Simulation summary

| compound | symmetry | system | functional | average volume per atom [Å³ per atom] | expt. |
|---|---|---|---|---|---|
| HfGeO4 | I41/amd | - | PBEsol | 11.6 | HfGeO4 (I41/a): volume 10.34 Å³/atom (diffraction) |
| Ca4YScSe6 | C2/m | - | PBEsol | 23.6 | - |
| TiMo2V | F-43m | - | AM05 | 14.7 | - |
| SrPt3Sn2 | P6/mmm | - | optB88-vdW | 21.9 | - |
| InGa2Sb3 | C2/m | - | PBEsol | 30.8 | - |
| MnGa4 | Im-3m | at 2 GPa | MACE-MPA-0 (machine-learned potential) | 17.5 | - |
| Al5P2As3 | I-4m2 | -2% biaxial strain in the (110) plane | GFN1-xTB (tight binding) | 21.1 | - |
| BaLiIn3 | I-4m2 | - | PBEsol | 27.9 | - |
| Bi3AsS3Te3 | Pm | - | HSE06+D3(BJ) | 26.9 | - |
| ZnScZr2 | P4mm | - | AM05 | 20.3 | - |
| ordered Hf0.25Ti0.75S2 | R-3m | - | LDA | 18.7 | - |
| Ba2ZnAsP | Ima2 | - | HSE06 | 29.7 | - |
| Zr4As3PTe2Se2 | P1 | - | r2SCAN | 21.6 | - |
| YRu2Si2 | Fmmm | - | HISS | 16.2 | - |
| In8Bi3P5 | I-4m2 | - | PET-OMat-S (machine-learned potential) | 31.2 | - |
| Cs2SrMg2S4 | C2/m | biaxial ε_∥ = -0.8%, (001) plane | HSE06 | 29.6 | - |